Simulation summary

r²SCAN gives a neutral vacancy on the Ga sublattice (site 2 of 2) in Sc9Ga3O2 (No. 164) (28 atoms/cell) (remark: doubtful: the cell, or its vacuum, may be too small for this result) an average outward relaxation of the first-neighbor shell around the defect of 0.024 Å and a greatest distance moved by any host atom of 0.792 Å.
rev-vdW-DF2 predicts that a Sn atom occupying a Sb lattice site (next to 3 Hf and 2 Mo) in HfMoSb4 (No. 8) (1/32 substitution) (remark: doubtful: it includes the strain energy of another functional's geometry) has a substitution energy E_sub of 0.57 eV.
PBEsol predicts that a N atom occupying a Ge lattice site (site 2 of 2) in SnGe2Si9 (No. 146) (1/8 substitution) (remark: doubtful) has a total spin magnetic moment of the cell of 0.487 μB and a max. atomic spin moment ms of 0.093 μB.
BEEF-vdW gives Mn2Ga5 (100) (No. 127) (slab thickness = 8.7 Å) a magnetization M of 0.74 μ_B/atom.
r2SCAN+D4 predicts that a P atom occupying an O lattice site (site 1 of 3) in Sr2ZnO3 (No. 62) (1/24 substitution) has a substitution energy E_sub of 5.07 eV.
HSE06 predicts that Pd3Au (I4/mmm) has a calculated band-gap energy of 0.00 eV.
HSE06 gives SrSnS3 (R-3) a cell length a of 6.790 Å and a c lattice constant of 19.42 Å.
r²SCAN gives the (110) surface of FeCr2Se4 (C2/m) (10.2 Å film) (remark: doubtful: it includes the strain energy of another functional's geometry) a surface energy of 0.60 J/m².
r²SCAN gives LaLuAl2O6 (No. 123) a harmonic mean of the directional hole effective masses of 0.839 m0 and an energy relative to the composition-weighted average of LaAlO3 and LuAlO3 in their Pm-3m forms of 8.731 meV/atom.
r²SCAN gives a neutral Cu vacancy (site 2 of 4) in PtPd2Cu9 (P4/mmm) (48-atom cell) a mean density of states in a window of roughly ±0.4 eV centred on EF of 0.380 states/eV per atom.
PBEsol predicts that Cu3FeS4 (I-42m) has a cell length a of 5.142 Å and a c lattice constant of 10.14 Å. Experiment gives it a = 5.26, c = 10.46 Å (powder X-ray diffraction).
PET-OMAD-S (machine-learned potential) predicts that a neutral W interstitial in NbWIrO9 (No. 143) (36-atom supercell, referenced to the pure elements) has a formation enthalpy of -6.70 eV.
HSE12 gives a Ge atom occupying a Se lattice site in rocksalt MgSe (1/27 substitution) (remark: doubtful) a calculated widest DOS gap near the Fermi level EF of 0.679 eV and a calculated highest occupied to lowest unoccupied eigenvalue gap of 0.679 eV. As measured, undoped MgSe (zincblende, F-43m) has a band gap of 4.0 eV.
LDA gives Sc3Ag3Te2Se4 (No. 12) (remark: doubtful: it includes the strain energy of another functional's geometry) an energy relative to the composition-weighted average of ScAgTe2 and ScAgSe2 in their P-3m1 forms of 9.570 meV/atom.
r²SCAN gives ScBiO4 (No. 13) an E_f of -2.14 eV/atom.
r²SCAN predicts that PtAg5 (10-10) (No. 189) (slab thickness = 17.0 Å) has a work function φ of 4.15 eV.
r²SCAN gives a neutral Cd-on-Ge antisite in Ag2CdGeTe4 (No. 82) (32-atom supercell, referenced to the pure elements) a formation enthalpy of 0.09 eV.
r²SCAN gives MgZr2Mo (No. 123) a mean density of states in a window of roughly ±0.4 eV centred on EF of 0.891 states/eV per atom.
r²SCAN gives a neutral vacancy on the Ni sublattice (13-fold site) in Ni6In2N (No. 123) (36 atoms/cell) an average outward relaxation of the first-neighbor shell around the defect of 0.092 Å and a greatest distance moved by any host atom of 0.113 Å.
r²SCAN predicts that FeCo4 (0001) (No. 164) (slab thickness = 20.2 Å) has a magnetization M of 1.99 μ_B/atom.
HSE06 predicts that VCoGe (010) (No. 62) (slab thickness = 3.6 Å) has a mean density of states in a window of roughly ±0.2 eV centred on EF of 0.607 states/eV per atom.
PBEsol predicts that a neutral vacancy on the Au sublattice in Pt3Au2 (No. 164) (35 atoms/cell) has a mean density of states in a window of roughly ±0.4 eV centred on EF of 0.989 states/eV per atom.
r²SCAN gives YCo4Sn6 (001) (No. 121) (slab thickness = 9.3 Å) a work function φ of 4.74 eV.
r2SCAN+D3(BJ) gives the (010) surface of CdZn4S3Te2 (Imm2) (8.1 Å film) a valence band maximum below the vacuum level of 5.09 eV.